Computed values

| Crystal | Symmetry | System | Method | Remark | Result | lab value |
|---|---|---|---|---|---|---|
| CaO(001) surface | - | 9.6 Å thick film | HSE06@PBE | - | electron affinity 1.01 eV | CaO (Fm-3m): electron affinity = 1 eV |
| β-LiPb | Pm-3m | - | PBE+SOC | - | density of states within about 0.2 eV of the Fermi level 0.363 states/eV per atom; mean Fermi velocity 10.98 10⁵ m/s | - |
| antiperovskite Sr3PbO | Pm-3m | - | PBE+D3(BJ) | - | volume 27.8 Å³ per atom | volume = 27.32 Å³/atom (diffraction) |
| Al2RhRu(110) surface | P4/mmm | 10.5 Å thick film | r2SCAN | - | work function 4.76 eV | - |
| Cd4Se3S | P-43m | - | PBEsol | - | transverse speed of sound in a polycrystal 1.700 km/s; elastic Debye temperature 189.4 K | - |
| Ir2TiHfSi4 | Pm | zinc substituting for silicon (site 4 of 4), 12.5% Zn-doped, at a (001) biaxial strain of +2% (ordered structure's axes) | optB88-vdW | - | density of states within about 0.4 eV of the Fermi level 0.495 states/eV per atom | - |
| MoReS2Se2 | Cm | - | PBE+D3(BJ) | - | formation energy -0.57 eV per atom | - |
| fluorite-type CoSi2 | Fm-3m | - | PBE | - | density of states within about 0.2 eV of the Fermi level 0.339 states/eV per atom; mean Fermi velocity 7.492 10⁵ m/s | - |
| Ge3Si2C | P3m1 | Ga substituting for Si (next to 4 Ge), 1 in 8 | PBEsol | - | lattice constant a 3.700 Å; lattice constant c 9.250 Å; mean distance from the doped site to its 4 nearest neighbours 2.375 Å; change in volume per atom 0.239 % | - |
| CdSe | - | (110) film, about 13 Å thick | MS2 | - | ionization potential 5.90 eV | - |
| Hf12As2S19Se3 | P1 | far pair | r2SCAN+rVV10 | doubtful: it includes the strain energy of another functional's geometry | interaction energy of the pair (negative for attraction) -0.110 eV | - |
| TiSnS3Se | P3m1 | Te substituting for Se, 1 in 4 | TPSS | doubtful: it includes the strain energy of another functional's geometry | substitution energy 0.50 eV | - |
| fcc Pa | - | tantalum at a substitutional site, 1/27 substitution | r2SCAN | - | density of states within about 0.4 eV of the Fermi level 1.732 states/eV per atom | - |
| ZrHfSiGeO8 | I-4m2 | - | PBE | - | formation energy -2.80 eV per atom | - |
| ordered Sc0.5In0.5N | R-3m | zirconium substituting for indium, +1.6% biaxial strain in the (0001) plane (cubic {111}), 1 in 7 substituted | PBEsol | doubtful | net spin moment of the cell 0.327 μB; largest spin moment on one atom 0.044 μB | - |
| Ga3Sb2As | Imm2 | neutral interstitial fluorine atom, 30-atom supercell, referenced to the pure elements | r2SCAN+SOC | doubtful: it includes the strain energy of another functional's geometry | formation energy -2.04 eV | - |
| Co | Fm-3m | - | PBEsol | - | net magnetic moment 1.63 μB per atom | saturation moment per atom = 1.7 μB (fcc, approximate value) |
| TiV3O8 | Cm | - | PBE | - | volume 11.6 Å³ per atom | - |
| Ge5Si | Imm2 | - | PBE | - | theoretical smallest direct gap 0.153 eV | - |
| Nb2TaCN2 | P3m1 | neutral tantalum vacancy, 24-atom simulation cell | SCAN | - | density of states within about 0.4 eV of the Fermi level 0.309 states/eV per atom | - |
| ordered GaSe0.5S0.5 | R3m | chlorine substituting for sulfur (site 1 of 2), 1/8 substitution | MACE-MPA-0+D3(BJ) (machine-learned potential) | - | substitution energy 0.17 eV | - |
| O1-NiO2 | P-3m1 | sheet, 2 layers | rev-vdW-DF2 | - | mean distance to the nearest neighbour 1.876 Å; height between the outermost atoms 6.245 Å; mean spacing of the layers 4.355 Å | - |
| MoReS4 | C2/m | - | PBE+D3(BJ) | - | formation energy -0.72 eV per atom | - |
| rhombohedral CoLaO3(11-20) surface | - | 8.1 Å thick film | r2SCAN | doubtful: it includes the strain energy of another functional's geometry | surface energy 1.49 J/m² | - |